## PbZnSSe [P3m1]
hybrid DFT (HSE06) results
theoretical bandgap: 1.21 eV

## CuInTe2 [P4/mmm]
DFT (r2SCAN) results
density of states within about 0.2 eV of the Fermi energy: 0.494 states/eV per atom
average band velocity magnitude at E_F: 6.674 10⁵ m/s

## Ga2SeS [P-6m2], +2% uniaxial strain along [1-100], other dimensions held
PBE+D3(BJ) results
mean distance to the closest neighbouring atom: 2.423 angstrom
smallest first-neighbour distance of sulfur: 2.387 angstrom
maximum first-shell bond length around sulfur: 2.400 angstrom

## rubidium hydroxide [P2₁/m]
DFT (PBE) results
smallest first-neighbour distance of oxygen: 0.973 angstrom
maximum first-shell bond length around oxygen: 0.973 angstrom

## Sr₂ZrTaO₆ [P4/mmm]
r2SCAN+rVV10 results
density of states within about 0.2 eV of the Fermi energy: 0.191 states/eV per atom

## Sr₂ZrSnO₆ [P4/m]
AM05 results
hole effective mass (harmonic mean over directions): 1.138 m_0

## Cu2O [Pn-3m], +0.8% biaxial strain in the (001) plane
rigid-ion Morse (force field) results
energy relative to the unstrained structure: -0.134 meV per atom
average in-plane stress (tensile positive): -0.211 GPa

## V₆BiSb [P6̄m2]
rSCAN results
density of states within about 0.2 eV of the Fermi energy: 0.789 states/eV per atom

## In2AlAs3 [Cc]
MACE-MPA-0+D3(BJ) (machine-learned potential) results
mean atomic volume: 26.5 Å3/atom

## Al₂AsSb [P4̄m2]
PET-OMAD-S+D3(BJ) (machine-learned potential) results
incompressibility: 62 GPa

## B₂NP [R3m]
DFT-LDA results
lattice parameter a: 2.876 angstrom
c-axis length: 14.34 angstrom
theoretical density: 3.231 g cm⁻³
mean distance to the closest neighbouring atom: 1.673 angstrom
smallest first-neighbour distance of boron: 1.564 angstrom
maximum first-shell bond length around boron: 1.950 angstrom

## PdFe [Pm-3m]
DFT (PBEsol) results
remark: not the ground state; without LO-TO splitting
ω_max(Γ): 180 cm^-1

## thallium lead iodide [Cmcm]
WC results
theoretical minimum vertical band gap: 1.915 eV
measured: band gap = 2.25 eV (single crystal)

## AgNiAsBr [R3m]
DFT (PBE) results
density of states within about 0.2 eV of the Fermi energy: 0.666 states/eV per atom
average band velocity magnitude at E_F: 3.239 10⁵ m/s

## GeSiO₄ [P6₃], at 3 GPa
DFT (r2SCAN) results
mean atomic volume: 15.4 Å3/atom

## TiHf₂NbO₈ [Pmmm], -2.4% biaxial strain in the (100) plane
DFT (PBEsol) results
mean atomic volume: 11.4 Å3/atom